Simulation summary

Rh2O3 (space group R-3c), +1.6% biaxial strain in the (0001) plane, other dimensions held by r2SCAN -> CBM effective mass 2.33 m0
zinc blende boron monophosphide by HSE06@PBE -> computed bandgap 1.97 eV; vs observed: band gap 2.0 eV (zinc blende)
cubic perovskite lead metastannate by GLLB-SC -> CBM effective mass 0.30 m0
Sr3AsSb (space group Pm-3m) by HSE06 -> computed bandgap 0.79 eV
monoclinic Te$_{11}$Se (space group No. 5), -1% isotropic strain within the (001) plane by PBEsol -> distance from tellurium to the furthest atom in its first coordination sphere 2.926 angstrom, out-of-plane strain ε$_⊥$ for the (001) orientation 1.518 %
trigonal MoWS$_3$Se (space group No. 156), +1% isotropic strain within the (0001) plane by PBE+D3(BJ) -> lowest ω$_{opt}$(Γ) (< 0 if imaginary) 30.48 cm⁻¹
LiFe6Ge3Si (space group R3m), -1.2% uniaxial strain along [0001] by PBEsol (remark: doubtful: it includes the strain energy of another functional's geometry) -> energy difference ΔE with respect to the unstrained lattice -2.759 meV atom⁻¹
hexagonal Fe$_3$Sn intermetallic (space group No. 194), magnetic moments reversed on every other (0001) plane by r2SCAN -> mean density of states in a window of roughly ±0.2 eV centred on E$_F$ 0.731 states/eV per atom, highest spin magnetic moment among all atomic sites 2.534 μ_B; vs observed: Fe3Sn (P63/mmc): ordered moment 2.2 μB (for Fe, saturation magnetisation)
MgZn2O3 (space group P3m1), +3% biaxial strain in the (10-10) plane, other dimensions held by PBEsol -> energy difference ΔE with respect to the unstrained lattice 18.08 meV atom⁻¹, average in-plane normal stress (+ tensile, − compressive) 7.971 GPa
cubic ReNiSb (rhenium nickel antimonide) (space group No. 216) by PBEsol -> lattice constant a 5.823 angstrom, theoretical density 12.34 g/cm^3, ⟨d$_{NN}$⟩ 2.521 angstrom
Hf5C4N (space group R-3m), +3.6% biaxial strain in the (0001) plane by r2SCAN+rVV10 -> mean density of states in a window of roughly ±0.2 eV centred on E$_F$ 0.133 states/eV per atom
NiZnGa4 (space group C2/m), -2.25% biaxial strain in the (001) plane, other dimensions held by PBEsol (remark: doubtful) -> energy difference ΔE with respect to the unstrained lattice 11.31 meV atom⁻¹
tetragonal ThCu$_2$Ge$_2$ (thorium copper germanide) (space group No. 129) by r2SCAN+SOC -> V/N 17.6 Å³ per atom
alpha-cristobalite germanium oxide (space group No. 92), -0.5% uniaxial strain parallel to [110] by PBEsol -> low-frequency dielectric constant 5.7; vs observed: unstrained GeO2 (P42/mnm): static permittivity 14.5 (single crystal, in the basal plane, infrared reflectance)
tetragonal YInN$_2$ (yttrium indium nitride) (space group No. 115) by PBEsol -> V/N 16.6 Å³ per atom
tetragonal monostrontium ruthenate (space group No. 140) by PBE -> V/N 12.4 Å³ per atom; vs observed: SrRuO3 (Pnma): volume 12.08 Å³/atom (diffraction)
AlB2-type scandium diboride (space group No. 191), at 3 GPa by PBE -> (V − V$_0$)/V$_0$ -1.518 %
ZnGeO3 (space group Ibam), on the lattice of ZnSiO3 by PBE -> ⟨d$_{NN}$⟩ 1.798 angstrom, mean Ge-site bond distance (CN = 4) 1.757 angstrom
tetragonal WMoSe$_6$ (tungsten molybdenum selenide) (space group No. 123) by PET-MAD-S 1.6 (machine-learned potential) -> lowest ω$_{opt}$(Γ) (< 0 if imaginary) -65.97 cm⁻¹
zinc-blende CdS (space group F-43m) by PBE -> V/N 25.9 Å³ per atom; vs observed: volume 24.81 Å³/atom (diffraction)
cristobalite-type boron orthophosphate, under uniaxial strain of +1% in the [100] direction, other dimensions fixed by r2SCAN -> energy difference ΔE with respect to the unstrained lattice 0.247 meV atom⁻¹, longitudinal stress in uniaxial tension (+) or compression (−) 1.558 GPa
hcp Ru (space group P63/mmc) by PBE -> Fermi-surface average of v$_F$ 6.936 10⁵ m/s, ħω_p (directional average) 8.913 eV, in-plane Drude plasma frequency 8.577 eV, c-axis Drude plasma frequency 9.549 eV, orientation-averaged ρλ product 4.566 10⁻¹⁶ Ω m², basal-plane ρλ 5.086 10⁻¹⁶ Ω m²; vs observed: Ru (P63/mmc): product of resistivity and mean free path 5.06 10⁻¹⁶ Ω m² (film, by Fuchs' model, Fuchs-Sondheimer fit of resistivity against thickness)
Li2O (space group Fm-3m), -0.8% biaxial strain in the (111) plane by PBE -> V/N 8.2 Å³ per atom; vs observed: unstrained Li2O (Fm-3m): volume 8.23 Å³/atom (diffraction)
tetragonal palladium disulfide (space group No. 141) by r2SCAN -> mean density of states in a window of roughly ±0.2 eV centred on E$_F$ 0.613 states/eV per atom
monoclinic Mg$_5$ZnSe$_6$ (magnesium zinc selenide) (space group No. 12) by PBEsol -> ΔH$_f$ -1.11 eV atom⁻¹
hexagonal antiperovskite Ba$_3$NaN by LDA -> mean density of states in a window of roughly ±0.2 eV centred on E$_F$ 0.813 states/eV per atom
hexagonal tungsten monocarbide (space group No. 186), -1% isotropic strain within the (0001) plane by TPSS -> mean density of states in a window of roughly ±0.2 eV centred on E$_F$ 0.416 states/eV per atom
orthorhombic ScB$_7$N$_8$ (space group No. 35) by SevenNet-0 (machine-learned potential) (remark: doubtful: it includes the strain energy of another functional's geometry) -> ΔH$_f$ -1.01 eV atom⁻¹
AuSbV2O7 (space group C2), +3% biaxial strain in the (001) plane by PBEsol (remark: doubtful) -> hole effective mass (harmonic mean over directions) 1.803 m0
monoclinic Co$_3$PtGe$_2$Si$_2$ (space group No. 6), +2% uniaxial strain parallel to [001] by PBEsol -> mean density of states in a window of roughly ±0.2 eV centred on E$_F$ 0.369 states/eV per atom, energy difference ΔE with respect to the unstrained lattice 2.790 meV atom⁻¹, longitudinal stress in uniaxial tension (+) or compression (−) 3.699 GPa
orthorhombic vanadia (space group No. 25) by PBEsol -> V/N 10.5 Å³ per atom; vs observed: V2O5 (Pmmn): volume 12.65 Å³/atom (diffraction)
tetragonal CdHg$_3$S$_2$Te$_2$ (space group No. 123) by PBE -> V/N 25.7 Å³ per atom